Calculated properties

Within LDA, a sheet of TiS2 (remark: doubtful: it includes the strain energy of another functional's geometry) is found to have an E_form of -1.40 eV/atom.
yttrium tantalate (I-4m2, no. 119) was studied in MACE-MPA-0 (machine-learned potential), where its E_form equals -3.37 eV/atom. Measurements on YTaO4 (M' monoclinic, P2/c) find a formation enthalpy of -2067 kJ/mol, or -3.571 eV/atom (powder, 298 K, oxide melt solution calorimetry with literature oxide enthalpies).
Within r2SCAN, Ru4Ir2CoNi (P4/mmm, no. 123) ((1,1) superlattice) (remark: doubtful: it includes the strain energy of another functional's geometry) is found to have an E_form of 0.13 eV/atom.
Within TPSS, a free-standing 2D crystal of bismuth selenide (remark: doubtful: it includes the strain energy of another functional's geometry) is found to have an E_form of -0.44 eV/atom.
Within PET-OMat-S (machine-learned potential), Cs2IBr (Pmma) (4 + 4 superlattice) is found to have an E_form of -1.75 eV/atom.
Within LAK, Ni2SeS (R3m, no. 160) ((2,2) superlattice) (remark: doubtful: it includes the strain energy of another functional's geometry) is found to have an E_form of -0.32 eV/atom.
MnCoPt2Pd2Ni2 (Pmmm, no. 47) ((1,1) superlattice) was studied in PBEsol, where its E_form equals -0.10 eV/atom.
Y6AlGaC2 (Fm-3m) (1 + 1 superlattice) was studied in SevenNet-l3i5 (machine-learned potential), where its E_form equals -0.49 eV/atom.